- PbCdSeTe in No. 156: WC V/N 35 Å³/atom
- PbNbO₃ in No. 221: MACE-MPA-0 (machine-learned potential) V/N 14 Å³/atom
- 14H-SiC, +0.8% (0001) biaxial strain: PBEsol V/N 11 Å³/atom; vs experiment: unstrained SiC (P3m1): volume = 10.35 Å³/atom (diffraction)
- Hf₂ZrC₂N in No. 164: MACE-MPA-0 (machine-learned potential) V/N 12 Å³/atom
- Ti₂WNbRu₄ in No. 47: PET-MAD-S 1.6 (machine-learned potential) V/N 15 Å³/atom
- Y₃Sc₃FeSb₂ in No. 38, uniaxial strain ∥ [010]: +2%: r²SCAN V/N 25 Å³/atom
- Sr₂HfSnO₆ in No. 123, at p = 2.5 GPa: PBEsol V/N 13 Å³/atom
- RuTe2 in Pa-3: PBE V/N 23 Å³/atom; vs experiment: volume = 21.75 Å³/atom (diffraction)
- scheelite-type AgReO₄: PET-OMAD-S (machine-learned potential) V/N 14 Å³/atom; vs experiment: volume = 14.18 Å³/atom (297 K, diffraction)
- Ga5AlN6 in Cm, -1.2% biaxial strain in the (001) plane: GFN1-xTB (tight binding) V/N 13 Å³/atom
- rock-salt YBi: r2SCAN+rVV10 V/N 31 Å³/atom
- ZrSn₃S₈ in No. 166, +1.5% (0001) biaxial strain: PBEsol V/N 24 Å³/atom
- InGaN2 in R3m: PET-OMAD-S (machine-learned potential) V/N 13 Å³/atom
- SnHf₂SiO₈ in No. 59: SevenNet-l3i5 (machine-learned potential) V/N 11 Å³/atom
- CrS₂ in No. 227, -1.5% (001) biaxial strain: PET-OMat-S (machine-learned potential) V/N 18 Å³/atom
- hexagonal diamond Sn in P63/mmc: PBEsol V/N 35 Å³/atom; vs experiment: Sn (I41/amd): volume = 27.06 Å³/atom (298 K, diffraction)